| formula | space group | system | functional | remark | volume [Å³/atom] | experiment |
|---|---|---|---|---|---|---|
| trigonal Zr4CSb2P | No. 164 | - | HSE06 hybrid DFT | - | 19.3 | - |
| monoclinic AlGa2InN2P2 | No. 6 | - | DFT (PBEsol) | - | 16.3 | - |
| monoclinic K4H2SeSI2 | No. 6 | - | r2SCAN meta-GGA | - | 32.5 | - |
| cubic SnZrBa2O6 | No. 225 | - | WC | - | 14.5 | - |
| rhombohedral Mn | No. 166 | biaxially strained by +2% in the (0001) plane | MS-B86bl | - | 10.6 | unstrained Mn (I-43m): volume = 12.21 Å³/atom (298 K, diffraction) |
| Sc2CoRu2Ir | C2/m | - | r2SCAN meta-GGA | - | 15.7 | - |
| F | Cmce | - | PBEsol+D3(BJ) | doubtful: it relaxed to a cell whose proportions differ from the given one's by over 8% | 13.6 | - |
| cubic Au | No. 225 | - | EAM (force field) | - | 17.0 | volume = 16.96 Å³/atom (diffraction) |
| Rb2PbCd2Se4 | C2/m | +1% uniaxial strain along [010] | DFT (PBEsol) | - | 30.5 | - |
| orthorhombic AlRu7 | No. 42 | - | r2SCAN meta-GGA | - | 13.6 | - |
| SrLaAgSeTe2 | Cmcm | - | HSE06 hybrid DFT | - | 30.8 | - |
| Ti2PtCuIn2 | P-6m2 | - | MACE-MPA-0 (machine-learned potential) | - | 17.1 | - |
| orthorhombic Mo9TiTa2 | No. 71 | - | DFT (PBEsol) | - | 15.6 | - |
| BeZn3SeTeS2 | Pmm2 | - | r2SCAN meta-GGA | - | 20.9 | - |
| Mg2BiAsO6 | Cmcm | - | mBEEF | - | 13.3 | - |
| AlBNP | Pmm2 | -2.4% uniaxial strain along [001] | PET-MAD-S 1.6 (machine-learned potential) | doubtful: it relaxed to a cell whose proportions differ from the given one's by over 8% | 11.3 | - |